{"formula": "Ta3AlC2", "sg": "P63/mmc", "case": "dilute Se solute", "xc": "r2SCAN", "selenium heat of solution [eV]": 1.78, "Se dissolution enthalpy under solute-saturated conditions [eV]": 3.21, "volume change per Se solute atom [Å³]": 0.6}
{"formula": "Cs2AgF4", "sg": "#64", "xc": "r2SCAN", "remark": "the magnetic order is undecided", "net magnetization [Bohr magnetons per atom]": 0.14, "measured": "saturation moment per atom = 0.1143 μB (K2NiF4-type layered perovskite, powder, 5 K, field-magnetization scan)"}
{"formula": "Ba4Fe4O11", "sg": "P1", "xc": "r2SCAN", "average volume per atom [Å³ per atom]": 13.8}
{"formula": "beta-Rb2C2O4", "xc": "r2SCAN", "degree of elongation of the equilibrium particle shape": 1.052, "flatness of the Wulff construction": 1.6, "area fraction of the dominant facet family in the Wulff shape [%]": 47, "area-averaged γ of the equilibrium crystal shape (ECS) [J/m2]": 0.25, "formation energy of a 5 nm nanoparticle [eV atom⁻¹]": -1.630, "ECS sphericity": 0.87}
{"formula": "Ge4Te3Se", "sg": "R3m", "xc": "HSE06", "calculated minimum direct band gap [eV]": 0.49, "calculated band gap with SOC [eV]": 0.43}
{"formula": "YCoZn11", "sg": "C2/m", "xc": "r²SCAN+rVV10", "remark": "38% if the elements aren't told apart", "area fraction of the dominant facet family in the Wulff shape [%]": 22}
{"formula": "Ag2GeTe2Se", "sg": "Cmc21", "xc": "the study of doping limits (r²SCAN+rVV10, against HSE06's band edges)", "p-type doping limit above the VBM [eV]": -0.04}
{"formula": "CuBe7Sn8As16", "sg": "#82", "xc": "r²SCANh", "crystal density [g cm⁻³]": 5.30, "ΔE vs. competing phases [meV per atom]": 16}
{"formula": "Cu2MgP2S6", "sg": "R3", "xc": "HSE06+D3", "E_form [eV atom⁻¹]": -0.60}
{"formula": "Sr2Fe2OSe2F2", "sg": "#139", "case": "nitrogen interstitial", "xc": "r2SCAN", "binding energy for single-N insertion [eV]": -2.63, "ΔV_rel(N_i) [Å³]": 10.7, "change in total magnetization of the cell upon insertion of one N atom [Bohr magnetons]": 1}
{"formula": "TaNb2Au", "sg": "Ama2", "case": "(110) surface", "xc": "the study of adsorption in HSE06 (starting from r²SCAN's structures)", "Ead of H using HSE06 [eV]": -1.19, "energy of adsorption of CH3 from the Heyd–Scuseria–Ernzerhof (HSE06) functional [eV]": -0.25, "atomic hydrogen adsorption energy minus CH3 adsorption energy with the HSE06 hybrid functional [eV]": -0.94}
{"formula": "Ba3Ag4Cd4", "sg": "#71", "xc": "r2SCAN", "net magnetization [Bohr magnetons per atom]": 0.00}
{"formula": "beta-CdP2", "sg": "P43212", "case": "Zn on P's site", "xc": "the study of a defect (r²SCAN, along one configuration coordinate)", "FWHM of the defect emission band at 300 K [eV]": 0.39, "Huang-Rhys factor of the defect": 35.5}
{"formula": "RbFeBP2O8(OH)", "sg": "#14", "case": "neutral oxygen vacancy, O-rich", "xc": "r²SCAN+U", "E_f [eV]": 3.95}
{"formula": "LaPdI", "sg": "#164", "xc": "r²SCAN+rVV10", "net magnetization [Bohr magnetons per atom]": 0.00}
{"formula": "(0 0 1)-oriented Fe5Ge surface", "sg": "#12", "xc": "r2SCAN", "surface energy γ [J/m2]": 2.14}
{"formula": "Ag2GeTeSe2", "sg": "#44", "xc": "r²SCAN+rVV10", "calculated band gap Eg [eV]": 0.00}
{"formula": "Ca8Ge7AsO24", "sg": "#2", "xc": "r²SCANh", "net magnetization [Bohr magnetons per atom]": 0.03}
{"formula": "DyCo2Ge2", "sg": "#139", "xc": "r2SCAN", "bulk modulus B0 [GPa]": 126}
{"formula": "Ag4ZnSi2S7", "sg": "#9", "xc": "HSE06", "calculated band gap Eg [eV]": 2.51}
{"formula": "kyawthuite (BiSbO4)", "case": "(1 0 0) slab", "xc": "r2SCAN", "ionization potential (IP) [eV]": 5.63}
{"formula": "FeCo4Al3", "sg": "#123", "xc": "r2SCAN", "remark": "78% if the elements aren't told apart", "area fraction of the dominant facet family in the Wulff shape [%]": 46}
{"formula": "YIn(BO3)2", "sg": "#148", "xc": "HSE06", "calculated band gap Eg [eV]": 5.90}
{"formula": "TiGeTe4", "sg": "P2/m", "xc": "r²SCAN+D4", "G [GPa]": 13, "Young's modulus E [GPa]": 33}